Calculated properties

Hg2ZnSeTe2 (Imm2) by SOGGA11 -> theoretical minimum direct band gap 0.376 eV
LiY2AuO2Te2 (P-4m2), +1.6% uniaxial strain along [100] by evGW0@r²SCAN -> theoretical minimum direct band gap 2.238 eV
Rb2Au2HfS4 (C222), on the lattice of Rb2Ag2HfS4 by HSE06 -> theoretical minimum direct band gap 2.258 eV
GaCuMg2Se4 (#121), +0.8% uniaxial strain along [110] by HSE06 -> theoretical minimum direct band gap 2.201 eV
ZrCa6Se2S6 (#225) by HSE06 -> theoretical minimum direct band gap 3.072 eV
Zn4As2IBr (#82) by M06-SX -> theoretical minimum direct band gap 2.317 eV
Ga2In2BN5 (#119) by HSE06 -> theoretical minimum direct band gap 1.916 eV, direction-averaged hole mass m_h (harmonic mean) 0.380 m0
Zn2Cd2SSe3 (#38) by CAM-B3LYP -> theoretical minimum direct band gap 4.316 eV, G_VRH 25.40 GPa, Young's modulus (Voigt–Reuss–Hill average) 66.86 GPa, Voigt-Reuss-Hill Poisson ratio ν_VRH 0.316, isotropic aggregate V_P 4.280 km/s, transverse elastic wave velocity in the polycrystal 2.219 km/s
OsTeSe (#31) by GW (G₀W₀@HSE06) -> theoretical minimum direct band gap 1.245 eV
InAl3N4 (P3m1), at 4 GPa by GW (G₀W₀@r²SCAN) -> theoretical minimum direct band gap 2.920 eV
CsAuF6 (R-3m), -1% biaxial strain in the (0001) plane by PBE0-1/3+SOC -> theoretical minimum direct band gap 6.484 eV, strain energy 0.344 meV/atom, average in-plane normal stress (+ tensile, − compressive) -0.291 GPa
GaBr2I (P63/mmc), -1% biaxial strain in the (11-20) plane by LDA (remark: doubtful: it relaxed to a cell whose proportions differ from the given one's by over 8%) -> theoretical minimum direct band gap 0.598 eV
ZnP2 (#98) by optB88-vdW -> theoretical minimum direct band gap 1.869 eV; vs lab value: ZnP2 (P41212): smallest direct gap = 2.46 eV (optical spectra)
AlIn4N5 (#160), -3% uniaxial strain along [1-100] by r²SCAN -> theoretical minimum direct band gap 0.197 eV
MgTe (#136), at 0.5 GPa by sX-LDA -> theoretical minimum direct band gap 2.708 eV; vs lab value: MgTe (F-43m) at ambient pressure: band gap = 3.67 eV (2 K)
TeSe3O12 (#3) by RS-DDH+SOC -> theoretical minimum direct band gap 3.372 eV
GaKSi (#187) by PBEsol+D3(BJ) (remark: doubtful: the gap is so narrow that the bands may be crossed or inverted) -> theoretical minimum direct band gap 0.644 eV
anhydrite (CaSO4) (Cmcm), +0.8% uniaxial strain along [100] by HSE06 -> theoretical minimum direct band gap 8.571 eV
H4NF-III, +4.5% shear strain between [110] and [001] by HSE06 -> theoretical minimum direct band gap 8.555 eV, strain energy 0.487 meV/atom, τ 0.598 GPa
delafossite CuInO2 (R-3m), -0.5% uniaxial strain along [0001] by GGA-PBEsol -> theoretical minimum direct band gap 0.807 eV
Al2GaInN4 (#111), +2.4% biaxial strain in the (110) plane, other dimensions held by GLLB-SC -> theoretical minimum direct band gap 2.804 eV
ZnCa2O3 (#71), on the lattice of Sr2ZnO3 by HSE06 -> theoretical minimum direct band gap 3.055 eV
Cd3Ca2Se4Te (#8) by CAM-B3LYP -> theoretical minimum direct band gap 4.338 eV
NiO2F2 (#2), -2.4% uniaxial strain along [010] by rVV10 -> theoretical minimum direct band gap 0.785 eV
ZnSiO3 (#161) by HSE06 -> theoretical minimum direct band gap 5.824 eV
Ca2Si (#225), +3% uniaxial strain along [001] by HSE06 -> theoretical minimum direct band gap 0.989 eV; vs lab value: unstrained Ca2Si (Pnma): band gap = 0.9 eV (298 K)
Al2In4As3Sb3 (#156) by HISS -> theoretical minimum direct band gap 0.494 eV, direction-averaged hole mass m_h (harmonic mean) 0.165 m0
zinc-blende ZnS, -3% uniaxial strain along [001], other dimensions held by r²SCANh -> theoretical minimum direct band gap 3.459 eV; vs lab value: unstrained ZnS (β, F-43m): band gap = 3.66 eV
Ga2In2AsP3 (#160), at 2 GPa by r²SCAN0 -> theoretical minimum direct band gap 1.688 eV
HgNa4P2 (#166) by PBE0 -> theoretical minimum direct band gap 2.423 eV
Al3In2P5 (#119), on the lattice of In2Al3As5 by HSE06 -> theoretical minimum direct band gap 2.054 eV
In3NaP2Se2 (#115) by HSEsol -> theoretical minimum direct band gap 1.476 eV